First-principles data

At the r²SCAN level, ordered In0.25Al0.75N (Amm2) (ε_[100] = -2.4%, uniaxial) shows a lattice constant a of 3.116 Å, a unit-cell edge length b of 6.406 Å, a cell length c of 9.202 Å, a mass per unit volume of 4.553 g/cm³, an average nearest-neighbor distance of 1.909 Å and a shortest Al nearest-neighbour distance of 1.849 Å.

At the r²SCAN level, Ga5AlN6 (Cmmm) (-1% isotropic strain within the (001) plane) shows a lattice constant a of 4.147 Å, a unit-cell edge length b of 12.45 Å, a cell length c of 4.230 Å, a mass per unit volume of 6.987 g/cm³, an average nearest-neighbor distance of 2.061 Å and a shortest Al nearest-neighbour distance of 2.031 Å.

According to r²SCAN, AlNbO4 (P2/c) (-1% biaxial strain in the (100) plane) has a lattice constant a of 4.584 Å, a unit-cell edge length b of 5.395 Å, a cell length c of 4.818 Å, a mass per unit volume of 5.129 g/cm³, an average nearest-neighbor distance of 1.884 Å and a shortest O nearest-neighbour distance of 1.872 Å.

According to r²SCAN, TiS (P-6m2) has a lattice constant a of 3.266 Å, a cell length c of 3.211 Å, a mass per unit volume of 4.474 g/cm³ and an average nearest-neighbor distance of 2.477 Å. In the lab, it shows a = 3.287, c = 3.21 Å (powder). In the lab, TiS (rhombohedral, high temperature form) shows a density of 4.5 g/cm³.

At the r²SCAN level, MgCu2SnSe4 (I-4) shows a lattice constant a of 5.754 Å, a cell length c of 11.60 Å, a mass per unit volume of 5.068 g/cm³, an average nearest-neighbor distance of 2.458 Å, a shortest Cu nearest-neighbour distance of 2.416 Å and a longest Cu–neighbour distance in the first coordination sphere of 2.430 Å. In experiments on MgCu2SnSe4 (tetragonal, I-42m), the density is 5.197 g/cm³ (polycrystal, calculated from X-ray cell).

According to r²SCAN, K2Na2SSe (P4mm) has a lattice constant a of 4.654 Å, a cell length c of 7.561 Å, a mass per unit volume of 2.385 g/cm³, an average nearest-neighbor distance of 2.968 Å and a Na–neighbour distance averaged over the 4 closest atoms of 2.853 Å.

At the r²SCAN level, BaIr2Cu (Cm) shows a lattice constant a of 7.554 Å, a unit-cell edge length b of 4.359 Å, a cell length c of 6.070 Å, a mass per unit volume of 10.68 g/cm³, an average nearest-neighbor distance of 2.653 Å and an Ir–neighbour distance averaged over the 6 closest atoms of 2.546 Å.

At the r²SCAN level, SrAu2AgAl2 (C2/m) shows a lattice constant a of 7.637 Å, a unit-cell edge length b of 4.429 Å, a cell length c of 7.512 Å, a mass per unit volume of 8.409 g/cm³, an average nearest-neighbor distance of 2.746 Å and an Ag–neighbour distance averaged over the 12 closest atoms of 2.902 Å.

According to r²SCAN, chalcopyrite AgAlTe2 (ε_[110] = +1.6%, uniaxial) has a lattice constant a of 6.427 Å, a cell length c of 11.96 Å, a mass per unit volume of 5.243 g/cm³, an average nearest-neighbor distance of 2.676 Å, a shortest Te nearest-neighbour distance of 2.634 Å and a longest Te–neighbour distance in the first coordination sphere of 2.814 Å. In experiments on unstrained AgAlTe2 (chalcopyrite, I-42d), a = 6.29, c = 11.83 Å.

At the r²SCAN level, Cs2KInBr4 (P2/m) (P = 4.5 GPa) shows a lattice constant a of 8.197 Å, a unit-cell edge length b of 4.247 Å, a cell length c of 8.215 Å, a mass per unit volume of 4.451 g/cm³, an average nearest-neighbor distance of 3.193 Å and a shortest Br nearest-neighbour distance of 3.119 Å.

At the r²SCAN level, Ga2S2Se (Imm2) shows a lattice constant a of 3.701 Å, a unit-cell edge length b of 11.45 Å, a cell length c of 5.401 Å, a mass per unit volume of 4.101 g/cm³ and an average nearest-neighbor distance of 2.327 Å.

According to r2SCAN+D3(BJ), Hf2TiSe6 (R-3) (-1.5% isotropic strain within the (0001) plane) has a lattice constant a of 6.291 Å, a cell length c of 18.56 Å, a mass per unit volume of 6.880 g/cm³, an average nearest-neighbor distance of 2.584 Å, a shortest Ti nearest-neighbour distance of 2.567 Å and a longest Ti–neighbour distance in the first coordination sphere of 2.567 Å.

At the r²SCAN level, Mg5ZnO6 (R32) (-1% biaxial strain in the (0001) plane) shows a lattice constant a of 5.959 Å, a cell length c of 12.72 Å, a mass per unit volume of 3.603 g/cm³, an average nearest-neighbor distance of 1.985 Å, a shortest Mg nearest-neighbour distance of 1.982 Å and a longest Mg–neighbour distance in the first coordination sphere of 2.120 Å.

At the r²SCAN level, FeRh3Ga2 (P4/mmm) shows a lattice constant a of 3.001 Å, a cell length c of 8.963 Å, a mass per unit volume of 10.37 g/cm³, an average nearest-neighbor distance of 2.587 Å and a Ga–neighbour distance averaged over the 8 closest atoms of 2.593 Å.

At the r²SCAN level, brownmillerite Sr2In2O5 (Ima2) (-1.6% uniaxial strain along [100]) shows a lattice constant a of 15.61 Å, a unit-cell edge length b of 6.104 Å, a cell length c of 5.863 Å, a mass per unit volume of 5.766 g/cm³, an average nearest-neighbor distance of 2.163 Å and a shortest O nearest-neighbour distance of 2.021 Å. When Sr2In2O5 (Ima2) is measured, a = 15.84, b = 6.049, c = 5.81 Å (diffraction, on the paper's own axes).

At the r²SCAN level, Ti3Pt3Ge2Si (I-4m2) shows a lattice constant a of 4.185 Å, a cell length c of 17.77 Å, a mass per unit volume of 9.626 g/cm³ and an average nearest-neighbor distance of 2.555 Å.

At the HSE06 level, MgThN2 (Pmmn) shows a lattice constant a of 3.677 Å, a unit-cell edge length b of 4.305 Å, a cell length c of 7.940 Å, a mass per unit volume of 7.513 g/cm³, an average nearest-neighbor distance of 2.256 Å and a Mg–neighbour distance averaged over the 4 closest atoms of 2.224 Å.

According to r²SCAN, Cd3Hg2STe4 (R3m) has a lattice constant a of 4.551 Å, a cell length c of 55.67 Å, a mass per unit volume of 6.391 g/cm³ and an average nearest-neighbor distance of 2.755 Å.

According to PBEsol, NbVN2 (Imm2) (+1.2% uniaxial strain along [001]) has a lattice constant a of 2.835 Å, a unit-cell edge length b of 5.483 Å, a cell length c of 4.963 Å, a mass per unit volume of 7.399 g/cm³, an average nearest-neighbor distance of 2.117 Å and a shortest Nb nearest-neighbour distance of 2.130 Å.

According to PBEsol, Pb3CdSnTe5 (R3m) has a lattice constant a of 4.473 Å, a cell length c of 54.63 Å, a mass per unit volume of 7.843 g/cm³ and an average nearest-neighbor distance of 3.134 Å.

At the r²SCAN level, Ir5Ag (P4/mmm) shows a lattice constant a of 2.727 Å, a cell length c of 11.87 Å, a mass per unit volume of 20.11 g/cm³, an average nearest-neighbor distance of 2.680 Å and an Ag–neighbour distance averaged over the 12 closest atoms of 2.842 Å.

According to r²SCAN, ScAl2N3 (I-4m2) (ε_[001] = +2%, uniaxial) has a lattice constant a of 3.178 Å, a cell length c of 13.97 Å, a mass per unit volume of 3.317 g/cm³, an average nearest-neighbor distance of 1.946 Å, a shortest Al nearest-neighbour distance of 1.918 Å and a longest Al–neighbour distance in the first coordination sphere of 1.920 Å.

According to r²SCAN, ZrPtGe (F-43m) (at 1.5 GPa) has a lattice constant a of 6.151 Å, a mass per unit volume of 10.24 g/cm³, an average nearest-neighbor distance of 2.664 Å, a shortest Zr nearest-neighbour distance of 2.664 Å, a longest Zr–neighbour distance in the first coordination sphere of 2.664 Å and a ΔV/V of -0.924 %.

At the r²SCAN level, In6GaP4As3 (R3m) shows a lattice constant a of 4.193 Å, a cell length c of 72.00 Å, a mass per unit volume of 5.031 g/cm³ and an average nearest-neighbor distance of 2.544 Å.